B2 AuMg (Pm-3m), +1.5% biaxial strain in the (001) plane
functional: PBEsol
V/N: 17.5 A^3/atom
measured: unstrained AuMg (Pm-3m): volume = 17.48 Å³/atom (diffraction)